Computed values

ScNbO4 (P-4m2) was studied in DFT-PBE, where its calculated VBM–CBM gap equals 1.88 eV. Experiment gives ScNbO4 (monoclinic wolframite-type, P2/c) a band gap of 4.8 eV (powder, UV-vis diffuse reflectance). InGaAlAs3 (Cm) was studied in DFT-PBEsol, where its enthalpy of formation equals -0.31 eV/atom. Within DFT-PBE, rhombohedral SnCd3Pt2 (R3m, no. 160) is found to have a mass density of 10.45 g/cm³, a mean nearest-neighbour (NN) spacing of 2.764 Å, a cell length a of 4.566 Å, a c of 22.35 Å and an average nearest-neighbor distance at the 4-coordinate Cd site of 2.814 Å. tetragonal Pt3Co3Fe2 (P4mm, no. 99) was studied in PET-OMat-S (machine-learned potential) (remark: without LO-TO splitting), where its highest-frequency Γ mode without LO–TO splitting equals 241 1/cm. GaSnC2 (R-3m) (at 7.5 GPa) was studied in DFT (LDA), where its DOS within ~0.2 eV of E_F equals 0.425 states/eV per atom and its average electron speed at the Fermi level equals 6.700 10⁵ m/s. Within PBE+D2, a sheet of Al6Se5S is found to have a calculated VBM–CBM gap of 2.06 eV. Within DFT-r2SCAN, orthorhombic Mo5Ta3 (Pmmm, no. 47) ((010) plane strained biaxially by -1.5%) is found to have a mean atomic volume of 16.2 Å^3/atom. Within SevenNet-l3i5 (machine-learned potential), monoclinic Ni4Pd2Co3Fe3 (Cm, no. 8) is found to have a lowest optical-branch frequency at the BZ center (negative for an imaginary mode) of 68.45 1/cm. Within DFT-r2SCAN, rhombohedral ordered NaCl0.8Br0.2 (R-3m, no. 166) ((0001) plane strained biaxially by -2.25%) is found to have a mean atomic volume of 21.9 Å^3/atom. trigonal Sc2Ge2O5 (P-3m1, no. 164) was studied in r2SCAN+rVV10 (remark: doubtful), where its m_h* (harmonic average over directions) equals 1.045 mₑ. Within DFT-PBEsol, B3 magnesium telluride is found to have an average electron effective mass of 0.17 mₑ. cubic LiMoCs2F6 (Fm-3m, no. 225) was studied in PW91 (remark: doubtful), where its average electron effective mass equals 7.37 mₑ. Within PET-OMAD-S (machine-learned potential), monoclinic Co2PtSnO4 (C2/m, no. 12) ((001) plane strained biaxially by +0.8%) is found to have a mean atomic volume of 10.9 Å^3/atom. monoclinic Mo3NbS6Se2 (Pm, no. 6) was studied in vdW-DF-cx (remark: doubtful: it includes the strain energy of another functional's geometry), where its enthalpy of formation equals -1.06 eV/atom. Within PET-OMat-S+D3(BJ) (machine-learned potential), trigonal GaIn3Se3S (P3m1, no. 156) (remark: without LO-TO splitting) is found to have a highest-frequency Γ mode without LO–TO splitting of 272 1/cm. rhombohedral TiPbI6 (R3, no. 146) was studied in MS2, where its m_h* (harmonic average over directions) equals 0.805 mₑ. trigonal AgCuB2H8 (P3m1, no. 156) (fixed NaAgB2H8 cell) was studied in DFT-r2SCAN, where its calculated VBM–CBM gap equals 2.45 eV. Within DFT-r2SCAN, α-titanium (P6_3/mmc, no. 194) is found to have a stiffness matrix element C13 of 78.19 GPa, a stiffness matrix element C33 of 201.3 GPa, a stiffness matrix element C44 of 52.53 GPa, a Poisson's ratio ν_H in the Hill approximation of 0.295, a longitudinal sound speed in the polycrystalline material of 6.520 km s⁻¹ and a transverse elastic wave velocity in the polycrystal of 3.516 km s⁻¹. Experiment gives Ti (P63/mmc) a C13 of 66 GPa (experimental value quoted from Landolt-Börnstein), a C33 of 180.7 GPa (single crystal), a C44 of 46.7 GPa (hcp, single crystal, 298 K), a Poisson's ratio of 0.32 (polycrystal, 295 K), a longitudinal speed of sound of 6.07 km/s (polycrystal, 295 K) and a transverse speed of sound of 3092 m/s, or 3.092 km/s (hcp, polycrystal). Within DFT-PBEsol, monoclinic Ga3In4N3Sb4 (Cm, no. 8) (at a pressure of 1.5 GPa) is found to have a mean atomic volume of 22.0 Å^3/atom. Within HSE06@PBE, tetragonal cadmium indium selenide (I-42m, no. 121) ((001) plane strained biaxially by +1.2%) is found to have a calculated VBM–CBM gap of 1.47 eV. As measured, unstrained CdIn2Se4 (α, P-42m) has a band gap of 1.51 eV (indirect, absorption edge). Within DFT-PBE, orthorhombic AlIn2P2As (Imm2, no. 44) (uniaxial strain ε = -2% along [010]) is found to have a mean atomic volume of 25.3 Å^3/atom. Within DFT-PBE, hexagonal Pb2W (P6_222, no. 180) is found to have a DOS within ~0.2 eV of E_F of 0.560 states/eV per atom. Within DFT-PBE, merenskyite (palladium ditelluride) is found to have a lowest optical-branch frequency at the BZ center (negative for an imaginary mode) of 77.45 1/cm. Within DFT-PBEsol, MgHgZnS3 (P3m1) is found to have a mean atomic volume of 17.9 Å^3/atom. Within DFT (LDA), orthorhombic SnAgNiSb (Pmn2_1, no. 31) (remark: doubtful: it includes the strain energy of another functional's geometry) is found to have an enthalpy of formation of 0.07 eV/atom. Within PET-MAD-S 1.6+D3(BJ) (machine-learned potential), orthorhombic ordered Sb2Se1.5Te1.5 (Pmn2_1, no. 31) ((010) plane strained biaxially by +0.5%) is found to have a total energy per atom referenced to zero strain of 0.204 meV per atom and a ⟨σ_∥⟩ (tension positive) of 0.231 GPa. ZrTi3Si4 (Pm) (-2% biaxial strain in the (001) plane) was studied in DFT-PBE, where its DOS within ~0.2 eV of E_F equals 0.328 states/eV per atom, its total energy per atom referenced to zero strain equals 11.24 meV per atom and its ⟨σ_∥⟩ (tension positive) equals -5.642 GPa. Within DFT (LDA), monoclinic InCuBr4 (C2/m, no. 12) (remark: doubtful) is found to have a m_h* (harmonic average over directions) of 1.504 mₑ. Within DFT-PBE, tetragonal ordered GaP0.2As0.8 (I-4, no. 82) ((001) plane strained biaxially by +1.5%) is found to have an out-of-plane strain normal to (001) of -1.271 %. Within DFT-r2SCAN, cubic Hg4Ni (Im-3m, no. 229) is found to have a DOS within ~0.2 eV of E_F of 0.228 states/eV per atom. Within DFT-PBE, orthorhombic Nb2ZrHfN4 (Pmm2, no. 25) is found to have an enthalpy of formation of -1.49 eV/atom. Within DFT-PBEsol, monoclinic CoMnAs4 (P2/m, no. 10) (+2% biaxial (001) strain at constant perpendicular cell length) is found to have a DOS within ~0.2 eV of E_F of 0.478 states/eV per atom, a near-E_F spin polarization of -63.51 %, a largest single-site spin moment (m_max) of 0.706 μ_B, a total energy per atom referenced to zero strain of 13.33 meV per atom and a ⟨σ_∥⟩ (tension positive) of 6.719 GPa.